Q: What does hybrid DFT (HSE06) give for LiTa3O8 in P21/c?
A: The calculated least direct gap is 5.33 eV, the calculated band gap with spin-orbit coupling is 5.23 eV, the density is 8.18 g/cm³ and the energy above competing phases is -6 meV/atom.

Q: What does DFT (r2SCAN) give for Na2Sn4O9 in P-3c1?
A: The electronic permittivity by r2SCAN is 3.83.

Task: estimate the DFT (r2SCAN) result for PrRh6Ge4 in P-6m2.
Answer: width of the hyperbolic range of photon energy 0.00 eV, chroma C* 2, lightness L* 77, redness a* 2, yellowness b* 0.0 and least plasma energy over polarisations 2.90 eV

Task: estimate the hybrid DFT (HSE06) result for K2LiGaAs2 in Cmce.
Answer: calculated least direct gap 1.58 eV

Task: estimate the DFT (r2SCAN) result for PdBi in P2_1/c.
Answer: calculated band gap 0.0 eV
As measured, PdBi (orthorhombic, Cmc21) has a band gap of 0 eV (a metal, no gap).

Q: What does r²SCAN, from the Fermi surface give for V3C in C222_1?
A: The mean plasma frequency is 2.77 eV.

Q: What does r²SCAN+rVV10 give for wurtz-stannite Li2CdGeO4?
A: The volume is 11 Å³ per atom.
Experimentally, Li2CdGeO4 (Pmn21) has a volume of 11.65 Å³/atom (diffraction).

Task: estimate the r²SCAN+rVV10 result for Nb3Se5Br7 in P2_1/m.
Answer: calculated band gap 1.2 eV